Formula  Symmetry  Theory  Result  experiment
Ni₃AgO₂F₆  P2/m  r2SCAN+U  D_calc 5.19 g/cm^3; formation energy with respect to competing phases 146 meV atom⁻¹; DOS(E_F) 0.29 per eV per atom  -
olivine-type Al₂MgS₄  -  r2SCAN  heat of formation -1.4 eV/atom  -
corundum (Al₂O₃)  -  HSE06  average volume per atom 8 Å^3/atom  volume = 8.47 Å³/atom (diffraction)
AlFe₃Mn(010) surface  P2₁/c  r2SCAN  work function φ 4.6 eV  -
ReNa₅O₆  C2/m  HSE06  computed bandgap energy 3.7 eV  -
Ga₃InO₆  P-1  r2SCAN  D_calc 6.13 g/cm^3; formation energy with respect to competing phases 12 meV atom⁻¹; cohesive energy of the solid 4.81 eV/atom  -
α-Cu₄BaS₃  -  r2SCAN  average volume per atom 18 Å^3/atom  volume = 18.03 Å³/atom (diffraction)
MgTi2O4  P41212  r2SCAN  average volume per atom 11 Å^3/atom  -
Sc₂MgSe₄ spinel  -  r2SCAN  compression modulus 63 GPa  -
Ag₄NaF₅(001) surface  I4/m  r2SCAN+rVV10  γ_surf 0.5 J/m^2  -
SiTe  Cmc2₁  diffusion Monte Carlo on cohesion (with LDA's fixed nodes)  DMC cohesive energy 3.58 eV/atom  -
InBiTe₂  R-3m  the RPA on the volume (on r2SCAN's orbitals)  volume in the random-phase approximation 33.24 Å^3/atom  -